Simulation summary

Compound & Symmetry & System & Theory & Remark & Result & experiment \\
\hline
Co2PCl & P3m1 & - & PBEsol & - & cell volume per atom 14.0 Å³/atom & - \\
YIn$_2$Ga$_9$N$_{12}$ & No. 1 & biaxially strained by +3% in the (010) plane, cell otherwise fixed & PBE & - & effective mass of electrons 0.10 mₑ & - \\
hafnium mononitride & No. 194 & under biaxial strain of -1% in the (0001) plane & PW91 & doubtful: it includes the strain energy of another functional's geometry & strain energy per atom 12.81 meV atom⁻¹ & - \\
AgCrTe$_2$ & No. 160 & - & LDA (VWN) & - & net spin moment 0.76 μB/atom & - \\
Ag$_3$SCl & No. 146 & - & vdW-DF-cx & without LO-TO splitting & highest-frequency Γ mode without LO–TO splitting 287 1/cm & - \\
Al4TeSeS2 & P3m1, #156 & - & SevenNet-l3i5+D3(BJ) (machine-learned potential) & without LO-TO splitting & highest-frequency Γ mode without LO–TO splitting 521 1/cm & - \\
YSn$_3$ & No. 225 & pressurized to 1 GPa & LDA & - & near-Fermi-level density of states (DOS, window half-width ≈ 0.2 eV) 0.711 states/eV per atom; average band velocity magnitude at E$_F$ 6.078 10⁵ m/s & - \\
ScInAlN$_3$ & No. 8 & Cm ordering, 29% unlike pairs & LDA & - & cell volume per atom 12.8 Å³/atom & - \\
V$_2$SiN$_2$S$_2$ & No. 187 & under biaxial strain of -0.8% in the (0001) plane & PBE & - & cell volume per atom 11.5 Å³/atom & - \\
Cd$_2$STe & No. 156 & under uniaxial strain of -1% in the [11$\bar{2}$0] direction & PBEsol & - & cell volume per atom 29.3 Å³/atom & - \\
NaCuTe & No. 129 & - & LDA & - & cell volume per atom 21.0 Å³/atom & volume 22.73 Å³/atom (diffraction) \\
CuPt-ordered InGaAs2 & R3m & - & r2SCAN+D3(BJ) & - & theoretical energy band gap 0.20 eV & Ga0.5In0.5As (alloy, F-43m): band gap 0.72 eV (polycrystal, 300 K, direct, n = 5e16 to 2.5e18 cm-3, photoconductivity) \\
CdGeO$_2$ & No. 99 & - & r2SCAN+rVV10 & - & ΔH$_f$ -1.01 eV per atom & - \\
Ag$_3$Cu$_2$NiSn$_2$ & No. 160 & pressurized to 4 GPa & PBEsol & - & near-Fermi-level density of states (DOS, window half-width ≈ 0.2 eV) 0.354 states/eV per atom & - \\
β-trisilicon tetranitride & - & initial structure: P63 & PBE+D3(BJ) & doubtful: it includes the strain energy of another functional's geometry & ΔH$_f$ -1.21 eV per atom & formation enthalpy -828 kJ/mol (powder, 298.15 K, fluorine combustion calorimetry) \\
MnCo & No. 166 & under uniaxial strain of +2% in the [11$\bar{2}$0] direction & MEAM (force field) & - & cell volume per atom 11.6 Å³/atom & - \\